Computed values

We ran LAK on wurtzite manganese telluride in P63mc, hexagonal (biaxial ε∥ = +2%, (10-10) plane) (remark: not the ground state) and found that its calculated energy band gap is 0.6 eV. Experimentally, MnTe (P63mc) has a band gap of 2.5 eV (film, 100 nm, Tauc plot from transmittance and reflectance).
We ran DFT-PBEsol on GdNi4In in F-43m (on the lattice of UNi4In) and found that its N(E) within ~0.2 eV of EF is 0.658 states/eV per atom, its spin polarisation in the vicinity of the Fermi level is 2.91 % and its largest on-site spin moment is 6.775 μB.
We ran PET-OMat-S (machine-learned potential) on L12 Fe3Ga (uniaxially strained by -2.25% along [111]) and found that its E_strain is 5.279 meV atom⁻¹ and its σ_uniaxial (tensile > 0) is -6.301 GPa.
When V2Ta3Nb2C7 in R3m is calculated with DFT-PBEsol, the formation energy from the elements is -0.6 eV atom⁻¹.
When CaPb2 in R-3m, rhombohedral is calculated with AM05, the calculated energy band gap is 0.0 eV.
We ran WC on BaGe2La in Cmcm, orthorhombic (remark: doubtful: it includes the strain energy of another functional's geometry) and found that its formation energy from the elements is -0.8 eV atom⁻¹.
We ran DFT (r2SCAN) on CdMg2O7Zn4 in R3m, rhombohedral (uniaxially strained by -4.5% along [0001]) and found that its V/N is 12 Å3/atom.
We ran SG4 on Pb2Zn5S5Se2 in R3m (on the lattice of Cd2Zn5S5Se2) and found that its CBM effective mass is 0.57 m₀.
When Co2AlSn in P4/mmm (P4/mmm order with 33% unlike pairs) is calculated with DFT-PBEsol, the V/N is 13 Å3/atom.
We ran DFT-PBEsol on Li4CuBr5 in R3m and found that its formation energy from the elements is -1.4 eV atom⁻¹.
We ran SevenNet-l3i5 (machine-learned potential) on Cs2F6Rh in P-3m1, trigonal and found that its GH is 6.11 GPa, its polycrystalline Young's modulus (Hill) is 16.20 GPa, its C11 is 31.62 GPa, its C12 is 14.27 GPa, its C13 is 8.81 GPa and its C33 is 19.24 GPa.
We ran DFT-PBEsol on MgNiZr in P-62m, hexagonal and found that its minimum optical phonon frequency ω_min at the Γ point (imaginary modes negative) is 90.36 cm⁻¹.